Computed values

In₃SbSe₂ in I4/mmm, No. 139 / r²SCAN+rVV10 / shear modulus 29 GPa / Young's modulus 75 GPa
Ba4Pt3O9 in P1 / r²SCAN0 / computed band gap 4.57 eV
BaSi4O9 in P-6c2 / r2SCAN / net moment 0.00 μB/atom
Mg-Ga compound Mg₂Ga in P-62c, No. 190 / r2SCAN / volume 19.7 Å³/atom; vs measured: volume = 20.15 Å³/atom (diffraction)
Ir-Pt-Au compound IrPt₂Au in P4/mmm, No. 123 / r2SCAN / density 20.77 g/cm³ / energy above competing phases 92 meV/atom / cohesive energy 5.36 eV/atom / states at Fermi level 1.03 per eV per atom
calcium gallium arsenide Ca₅Ga₂As₆ in Pbam, No. 55 / Boltzmann equation in r²SCAN+rVV10 / share of the lattice thermal conductivity that is tunnelling between modes at 300 K by the Boltzmann equation in r2SCAN 10.08 % / ratio of the best direction's lattice thermal conductivity to the worst's at 300 K by the Boltzmann equation in r2SCAN 1.91 / lattice thermal conductivity in its worst direction at 300 K by the Boltzmann equation in r2SCAN 2.15 W/(m K) / mean width of the phonons, as a share of their frequency, at 300 K by the Boltzmann equation in r2SCAN 1.43 % / mean lattice thermal conductivity in r2SCAN with dispersion forces at 300 K 2.85 W/(m K)
TaNb2B2 in P4/mbm / r2SCAN / bulk modulus 255 GPa
wolframite-type scandium orthotantalate, elements: metals / HSE06 / energy of the cheapest swap of two unlike atoms 1.01 eV
ScAl2B6 in Pbam / time-dependent r²SCAN / main peak of electron energy loss by TDDFT 21.8 eV
palladium indium telluride Pd₈InTe₂ in C2/m, No. 12 / r2SCAN / phonon-limited resistivity at 300 K 20.6 μΩ cm
ordered MgSe₀.₂S₀.₈ in R-3m, No. 166, temperature: 900, bands: hse06, carriers: electrons, doping: 19 / phonons at Γ and the response to a field (r²SCAN) / static permittivity, as AMSET was given it 15.1 / polar phonon's effective energy 48 meV
Bi3W2SbO12 in P1, temperature: 900, doping: 19 / r²SCAN's bands with HSE06's correction to the gap (with spin-orbit coupling) / computed band gap with spin-orbit coupling, negative for an overlap 2.71 eV